Formula & Space group & System & Method & Result & expt. \\
\hline
zinc selenide (ZnSe) & R-3m & - & rev-vdW-DF2 & hole mass (harmonic mean over directions) 0.530 m_e & ZnSe (phase not stated): hole mass = 0.6 m_e (300 K, zincblende and wurtzite not distinguished) \\
C40 TaSi$_{2}$ & - & (0001)-plane biaxial strain: -1.5% & r2SCAN & volume 14.1 Å³ per atom & unstrained TaSi2 (P6422): volume = 14.47 Å³/atom (diffraction) \\